DFT results

L12 Pt₃Ga
functional: GGA-PBEsol
formation energy: -0.45 eV per atom
expt.: formation enthalpy -165 kJ/mol (powder, direct synthesis calorimetry at 1373 K)

Ca₂CdGeO₅ (Pmm2)
functional: r²SCAN
formation energy: -2.17 eV per atom

Sc₂In₃GaN₆ (Cm)
functional: LDA
remark: doubtful: it includes the strain energy of another functional's geometry
formation energy: -0.80 eV per atom

ReMoSe2S2 (P3m1)
functional: PET-MAD-S 1.6 (machine-learned potential)
remark: doubtful: it includes the strain energy of another functional's geometry
formation energy: -0.53 eV per atom

ordered Ta₀.₅Nb₀.₅N (P6̄)
functional: GGA-PBE
remark: doubtful: it includes the strain energy of another functional's geometry
formation energy: -1.16 eV per atom

Mn₃Ni₃Sn₂ (Pm)
functional: GGA-PBE
formation energy: -0.08 eV per atom

In3Al4P3As4 (R3m)
functional: r²SCAN
formation energy: -0.52 eV per atom

TlGaSb2 (P4/mmm)
functional: GGA-PBE
remark: doubtful: it includes the strain energy of another functional's geometry
formation energy: 0.12 eV per atom

PbSnO₂ (P4mm)
functional: LDA
formation energy: -1.45 eV per atom

Sn₂Si₃CGe₄ (R3m)
functional: PET-MAD-S 1.6 (machine-learned potential)
formation energy: 0.36 eV per atom

MgSnO₂ (P4/nmm)
functional: SCAN
remark: doubtful: it includes the strain energy of another functional's geometry
formation energy: -2.01 eV per atom

KScHf₂O₆ (Amm2)
functional: MACE-MPA-0 (machine-learned potential)
formation energy: -3.28 eV per atom

HfMoCN (P3m1)
functional: r²SCAN
remark: doubtful: it includes the strain energy of another functional's geometry
formation energy: -0.74 eV per atom

Ti₂ReMoS₈ (P3m1)
functional: PBE+D3(BJ)
formation energy: -0.98 eV per atom

MgHgAs₂O₇ (C2)
functional: MACE-MPA-0 (machine-learned potential)
remark: doubtful: it relaxed to a cell whose proportions differ from the given one's by over 8%
formation energy: -1.48 eV per atom

InGa₆As₇ (R3m)
functional: PET-MAD-S 1.6+D3(BJ) (machine-learned potential)
formation energy: -0.42 eV per atom